Calculated properties

## LaCoSnN (P4/nmm)
MACE-MPA-0 (machine-learned potential) results
elastic constant C44: 43.98 GPa
Hill-averaged Poisson ratio: 0.343
longitudinal wave velocity of the polycrystalline aggregate: 4.328 km/s
S-wave velocity of the polycrystalline material: 2.114 km/s
θD^el: 269.3 K

## Pt9AuSn2 intermetallic (#123)
PET-OMat-S (machine-learned potential) results
elastic constant C44: 54.13 GPa
Hill-averaged Poisson ratio: 0.405
longitudinal wave velocity of the polycrystalline aggregate: 3.684 km/s
S-wave velocity of the polycrystalline material: 1.474 km/s
θD^el: 195.2 K

## MgPbSnTe3 (P3m1)
DFT (PBEsol) results
elastic constant C44: 34.26 GPa
Hill-averaged Poisson ratio: 0.278
longitudinal wave velocity of the polycrystalline aggregate: 3.443 km/s
S-wave velocity of the polycrystalline material: 1.908 km/s
θD^el: 203.2 K

## RhAg3Cu4 intermetallic (#139)
MACE-MPA-0 (machine-learned potential) results
elastic constant C44: 72.53 GPa
Hill-averaged Poisson ratio: 0.363
longitudinal wave velocity of the polycrystalline aggregate: 4.102 km/s
S-wave velocity of the polycrystalline material: 1.901 km/s
θD^el: 260.9 K

## BeHg3S4 (beryllium mercury sulfide) (#215)
DFT (r2SCAN) results
elastic constant C44: 31.35 GPa
Hill-averaged Poisson ratio: 0.348
longitudinal wave velocity of the polycrystalline aggregate: 3.778 km/s
S-wave velocity of the polycrystalline material: 1.824 km/s
θD^el: 215.9 K

## Mg4PdZn2 intermetallic (#166)
PET-OMat-S (machine-learned potential) results
elastic constant C44: 25.03 GPa
Hill-averaged Poisson ratio: 0.294
longitudinal wave velocity of the polycrystalline aggregate: 4.474 km/s
S-wave velocity of the polycrystalline material: 2.416 km/s
θD^el: 300.9 K

## NaFeBi2O6 (sodium iron bismuth oxide) (#146)
PET-OMat-S (machine-learned potential) results
elastic constant C44: 49.14 GPa
Hill-averaged Poisson ratio: 0.296
longitudinal wave velocity of the polycrystalline aggregate: 4.773 km/s
S-wave velocity of the polycrystalline material: 2.569 km/s
θD^el: 353.8 K

## Zr3N (zirconium nitride) (#182)
SevenNet-0 (machine-learned potential) results
elastic constant C44: 43.71 GPa
Hill-averaged Poisson ratio: 0.362
longitudinal wave velocity of the polycrystalline aggregate: 5.424 km/s
S-wave velocity of the polycrystalline material: 2.522 km/s
θD^el: 320.5 K

## WZnGa2 intermetallic (#119)
DFT (r2SCAN) results
remark: doubtful: differences from other cells or methods may come from unequal k-meshes, smearings or other settings
elastic constant C44: 98.89 GPa

## Pt5InGe (platinum indium germanide) (#123)
MACE-MPA-0 (machine-learned potential) results
elastic constant C44: 60.12 GPa
Hill-averaged Poisson ratio: 0.367
longitudinal wave velocity of the polycrystalline aggregate: 4.003 km/s
S-wave velocity of the polycrystalline material: 1.835 km/s
θD^el: 241.1 K

## Hf2CuAs4 (P-4m2)
PET-MAD-S 1.6 (machine-learned potential) results
elastic constant C44: 50.60 GPa
Hill-averaged Poisson ratio: 0.295
longitudinal wave velocity of the polycrystalline aggregate: 4.345 km/s
S-wave velocity of the polycrystalline material: 2.344 km/s
θD^el: 295.6 K

## CrZn intermetallic (#129)
MACE-MPA-0 (machine-learned potential) results
elastic constant C44: 62.60 GPa
Hill-averaged Poisson ratio: 0.251
longitudinal wave velocity of the polycrystalline aggregate: 4.379 km/s
S-wave velocity of the polycrystalline material: 2.526 km/s
θD^el: 350.3 K

## Ti5Pt4Au intermetallic (#123)
EAM (force field) results
elastic constant C44: 48.93 GPa
Hill-averaged Poisson ratio: 0.399
longitudinal wave velocity of the polycrystalline aggregate: 3.920 km/s
S-wave velocity of the polycrystalline material: 1.610 km/s
θD^el: 213.1 K

## Hf2MnCo3 intermetallic (#194)
PET-OMat-S (machine-learned potential) results
remark: not the ground state
elastic constant C44: 52.42 GPa
Hill-averaged Poisson ratio: 0.314
longitudinal wave velocity of the polycrystalline aggregate: 4.577 km/s
S-wave velocity of the polycrystalline material: 2.386 km/s
θD^el: 332.5 K

## Ta3CrAl2C2 (tantalum chromium aluminum carbide) (#156)
SevenNet-l3i5 (machine-learned potential) results
elastic constant C44: 75.48 GPa
Hill-averaged Poisson ratio: 0.327
longitudinal wave velocity of the polycrystalline aggregate: 5.241 km/s
S-wave velocity of the polycrystalline material: 2.655 km/s
θD^el: 369.6 K

## ordered Mg0.2Cd0.8O (#87)
MACE-MPA-0 (machine-learned potential) results
elastic constant C44: 52.62 GPa
Hill-averaged Poisson ratio: 0.327
longitudinal wave velocity of the polycrystalline aggregate: 5.153 km/s
S-wave velocity of the polycrystalline material: 2.614 km/s
θD^el: 372.4 K

## LiNbPtZn intermetallic (#216)
N12 results
elastic constant C44: 124.5 GPa
Hill-averaged Poisson ratio: 0.285
longitudinal wave velocity of the polycrystalline aggregate: 5.013 km/s
S-wave velocity of the polycrystalline material: 2.747 km/s
θD^el: 375.4 K

## Nb4Ge3 (I4/mmm)
PET-OMat-S (machine-learned potential) results
elastic constant C44: 51.66 GPa
Hill-averaged Poisson ratio: 0.305
longitudinal wave velocity of the polycrystalline aggregate: 5.506 km/s
S-wave velocity of the polycrystalline material: 2.917 km/s
θD^el: 375.6 K

## ordered ScSe0.2S0.8 (#166)
MACE-MPA-0 (machine-learned potential) results
elastic constant C44: 74.88 GPa
Hill-averaged Poisson ratio: 0.256
longitudinal wave velocity of the polycrystalline aggregate: 6.487 km/s
S-wave velocity of the polycrystalline material: 3.715 km/s
θD^el: 467.3 K

## ZrIrSb (zirconium iridium antimonide) (#189)
DFT (PBEsol) results
elastic constant C44: 68.97 GPa
Hill-averaged Poisson ratio: 0.364
longitudinal wave velocity of the polycrystalline aggregate: 4.507 km/s
S-wave velocity of the polycrystalline material: 2.082 km/s
θD^el: 260.7 K
experiment: ZrIrSb (F-43m): longitudinal speed of sound 4.479 km/s (polycrystal, 97% dense, 295 K, ultrasonic measurement), transverse speed of sound 2.486 km/s (polycrystal, 97% dense, 295 K, ultrasonic measurement), Debye temperature 297 K (polycrystal, 97% dense, from elastic constants, from ultrasonic sound speeds)

## Sn3As2Se6 (#162)
MACE-MPA-0 (machine-learned potential) results
elastic constant C44: 23.78 GPa
Hill-averaged Poisson ratio: 0.369
longitudinal wave velocity of the polycrystalline aggregate: 3.263 km/s
S-wave velocity of the polycrystalline material: 1.488 km/s
θD^el: 165.5 K

## BeHg2Zn2Se5 (beryllium mercury zinc selenide) (#160)
DFT (PBEsol) results
elastic constant C44: 19.43 GPa
Hill-averaged Poisson ratio: 0.338
longitudinal wave velocity of the polycrystalline aggregate: 3.648 km/s
S-wave velocity of the polycrystalline material: 1.806 km/s
θD^el: 210.2 K

## AlYCu2 (Fm-3m)
DFT (r2SCAN) results
elastic constant C44: 23.36 GPa
Hill-averaged Poisson ratio: 0.370
longitudinal wave velocity of the polycrystalline aggregate: 4.785 km/s
S-wave velocity of the polycrystalline material: 2.172 km/s
θD^el: 285.8 K

## WCo8 intermetallic (#139)
MACE-MPA-0 (machine-learned potential) results
elastic constant C44: 153.6 GPa
Hill-averaged Poisson ratio: 0.276
longitudinal wave velocity of the polycrystalline aggregate: 5.890 km/s
S-wave velocity of the polycrystalline material: 3.277 km/s
θD^el: 485.1 K